Computed values

formula & space group & system & theory & remark & result & experiment \\
\hline
HfS$_3$Se$_5$Sn$_3$ & No. 156 & - & MACE-MPA-0+D3(BJ) (machine-learned potential) & - & heat of formation -0.72 eV per atom & - \\
Co4CuAgAl2 & Cmmm & +3% biaxial strain in the (001) plane & HISS & - & calculated energy band gap 0.00 eV & - \\
Ni3In & P63/mmc & - & HSE06 & doubtful & heat of formation -0.13 eV per atom & formation enthalpy -47.1 kJ/mol (at 298 K) \\
dipotassium diselenide & No. 71 & - & PBEsol & - & heat of formation -0.89 eV per atom & - \\
Mg$_2$SSe$_4$TeZn$_4$ & No. 1 & - & PET-OMAD-S+D3(BJ) (machine-learned potential) & - & V/N 23.1 A^3/atom & - \\
As$_{12}$Mg$_4$P$_6$S & No. 217 & - & PBEsol & doubtful: the gap is so narrow that the bands may be inverted & harmonic mean of the directional hole effective masses 0.610 m0 & - \\
ScAg3As2O8 & C2/m & - & B3PW91 & - & calculated lowest direct band-gap energy E$_{dir}$ 3.102 eV & - \\
Co$_2$Si$_2$V & No. 139 & - & PET-OMat-S (machine-learned potential) & - & heat of formation -0.35 eV per atom & - \\